{"compound": "MoW3S8", "space_group": "No. 187", "method": "PBE+D3(BJ)", "lattice parameter a [Å]": 3.152, "c [Å]": 24.22, "volumetric mass density [g/cm3]": 7.204, "⟨d_NN⟩ [Å]": 2.406}
{"compound": "GeSb2SeTe3", "space_group": "No. 44", "system": "at a pressure of 2 GPa", "method": "r2SCAN", "longest center-to-vertex distance in the Se coordination polyhedron [Å]": 2.435, "(V − V_0)/V_0 [%]": -5.816}
{"compound": "sapphire (Al2O3)", "system": "(0001) biaxial strain, ε = -1.2%", "method": "PBE", "computed minimum direct band gap [eV]": 6.090, "experiment": "unstrained Al2O3 (R-3c): band gap 8.8 eV"}
{"compound": "Mg3PAs", "space_group": "No. 25", "system": "(001) biaxial strain, ε = +3%", "method": "r2SCAN", "elastic strain energy [meV/atom]": 14.85, "mean in-plane stress (negative in compression) [GPa]": 3.380}
{"compound": "WC-type NbN", "space_group": "P-6m2", "system": "+3% biaxial strain in the (0001) plane", "method": "PBEsol", "lattice parameter a [Å]": 3.022, "c [Å]": 2.827, "volumetric mass density [g/cm3]": 7.939, "⟨d_NN⟩ [Å]": 2.246, "minimum first-shell distance around Nb [Å]": 2.246, "longest center-to-vertex distance in the Nb coordination polyhedron [Å]": 2.246, "experiment": "unstrained NbN (WC type, P-6m2): a = 2.95 Å (Nb-rich limit of homogeneity range); unstrained NbN (hexagonal): density 8.43 g/cm³"}
{"compound": "AlIn2Sb3", "space_group": "No. 119", "method": "MACE-MPA-0 (machine-learned potential)", "C44 [GPa]": 26.82, "VRH Poisson's ratio": 0.308, "hardness (Vickers, empirical estimate) [GPa]": 2.894, "isotropic aggregate V_P [km/s]": 3.687, "transverse elastic wave velocity in the polycrystal [km/s]": 1.941, "elastic Debye temperature θ_D [K]": 199.8}
{"compound": "NiAs-type BaO", "space_group": "P63/mmc", "method": "HSE06@PBE", "computed band gap [eV]": 3.96, "experiment": "BaO (cubic, Fm-3m): band gap 3.8 eV (300 K)"}
{"compound": "MoTe2", "system": "2D sheet", "method": "PBEsol", "mean in-plane stiffness (2D Young's modulus) [N/m]": 87.12}
{"compound": "TaNbV2O10", "space_group": "P4", "method": "PBEsol", "remark": "doubtful", "m_h* (harmonic average over directions) [m0]": 1.683}
{"compound": "Cs2AgInI6", "space_group": "P4/mmm", "method": "PBEsol", "volumetric mass density [g/cm3]": 5.146, "⟨d_NN⟩ [Å]": 3.133, "lattice parameter a [Å]": 5.853, "c [Å]": 11.77, "mean distance d_avg of the 6 nearest atoms from the Ag site [Å]": 2.946}
{"compound": "VW2HfN2", "space_group": "No. 99", "system": "at a pressure of 6 GPa", "method": "LDA", "average DOS within approximately ±0.2 eV of the Fermi level [states/eV per atom]": 0.420}
{"compound": "C54 TiSi2", "space_group": "Fddd", "system": "-1.5% uniaxial strain along [100]", "method": "MACE-MPA-0 (machine-learned potential)", "cell volume per atom [Å³ per atom]": 13.9, "experiment": "unstrained TiSi2 (Fddd): volume 14.14 Å³/atom (diffraction)"}